DFT results

## Pb2HfTiO6 in Fm-3m
DFT (PBE) results
hole mass (harmonic mean over directions): 0.444 m_e

## trigonal ZnCdMgTe3 in P3m1
DFT-LDA results
hole mass (harmonic mean over directions): 0.233 m_e

## SnTi3S8 in P-4
GFN1-xTB (tight binding) results
remark: doubtful: it relaxed to a cell whose proportions differ from the given one's by over 8%
hole mass (harmonic mean over directions): 2.181 m_e
shear modulus (Hill average): 6.33 GPa
Young's modulus (Hill average): 17.16 GPa
elastic constant C11: 25.20 GPa
elastic constant C12: 14.91 GPa

## tetragonal WS3 in P-42_1m, at 1 GPa
PBE+D3(BJ) results
hole mass (harmonic mean over directions): 0.769 m_e

## trigonal Sn3SSe5 in P3m1
DFT-LDA results
hole mass (harmonic mean over directions): 0.619 m_e

## trigonal Nb2SrBa3O9 in P-3m1, +1.5% biaxial strain in the (0001) plane
DFT (PBE) results
remark: doubtful
hole mass (harmonic mean over directions): 1.756 m_e

## cubic AlN in F-43m, on the lattice of GaN
DFT (PBE) results
hole mass (harmonic mean over directions): 0.596 m_e

## trigonal Bi2Mg2Ca in P-3m1
r2SCAN meta-GGA results
hole mass (harmonic mean over directions): 0.155 m_e
lab value: hole mass 0.46 m_e (single crystal, density-of-states mass from room-temperature Seebeck and Hall data)

## NaBiTi2O6 in P4mm
GLLB-SC results
hole mass (harmonic mean over directions): 0.596 m_e

## clinopyroxene MgGeO3 in C2/c, +3.6% uniaxial strain along [001], other dimensions held
r2SCAN meta-GGA results
hole mass (harmonic mean over directions): 2.117 m_e

## tetragonal Al2YLaO6 in I-42m, +1.6% biaxial strain in the (001) plane, other dimensions held
DFT (PBEsol) results
remark: doubtful
hole mass (harmonic mean over directions): 1.145 m_e

## rhombohedral SnZn2GeO6 in R3
DFT (PBEsol) results
remark: doubtful
hole mass (harmonic mean over directions): 2.345 m_e

## trigonal ZrS2 in P-3m1, -1% biaxial strain in the (0001) plane
PBE+D3(BJ) results
hole mass (harmonic mean over directions): 0.602 m_e
energy relative to the unstrained cell: 2.339 meV/atom
mean in-plane stress, positive in tension: -1.668 GPa

## trigonal GeTiO4 in P312, +1% biaxial strain in the (0001) plane
r2SCAN meta-GGA results
remark: doubtful
hole mass (harmonic mean over directions): 2.512 m_e

## trigonal SnKCsF6 in P3m1
DFT-LDA results
remark: doubtful
hole mass (harmonic mean over directions): 5.045 m_e

## rhombohedral GaAlInYO6 in R3, +1% biaxial strain in the (0001) plane
DFT (PBEsol) results
remark: doubtful
hole mass (harmonic mean over directions): 2.062 m_e

## orthorhombic Sn2BiKO6 in Amm2, -2% uniaxial strain along [010]
DFT-LDA results
hole mass (harmonic mean over directions): 1.624 m_e

## Tl2BiSbTe4 in C2/m
DFT (PBE) results
remark: doubtful: the gap is so narrow that the bands may be inverted
hole mass (harmonic mean over directions): 0.120 m_e

## hexagonal AlScY2O6 in P-6m2, at 9 GPa
DFT (PBEsol) results
hole mass (harmonic mean over directions): 1.351 m_e

## trigonal Ga3P2As in P3m1
DFT (PBEsol) results
hole mass (harmonic mean over directions): 0.162 m_e

## K3P in P63/mmc, +5.4% shear strain between [1-100] and [0001]
TPSS results
remark: doubtful
hole mass (harmonic mean over directions): 1.674 m_e

## ilmenite-type SnCaO3
DFT (PBEsol) results
remark: doubtful
hole mass (harmonic mean over directions): 2.149 m_e

## tungstenite (WS2) in P6_3/mmc, -0.75% uniaxial strain along [11-20]
GFN1-xTB (tight binding) results
remark: doubtful: it relaxed to a cell whose proportions differ from the given one's by over 8%
hole mass (harmonic mean over directions): 0.651 m_e
energy relative to the unstrained cell: 0.607 meV/atom
uniaxial stress, positive in tension: -1.514 GPa
lab value: WS2 (single layer, P63/mmc): hole mass 0.39 m_e (monolayer, film, 300 K, parabolic fit of ARPES bands)

## hexagonal B2NP in P-6m2
DFT-LDA results
hole mass (harmonic mean over directions): 0.103 m_e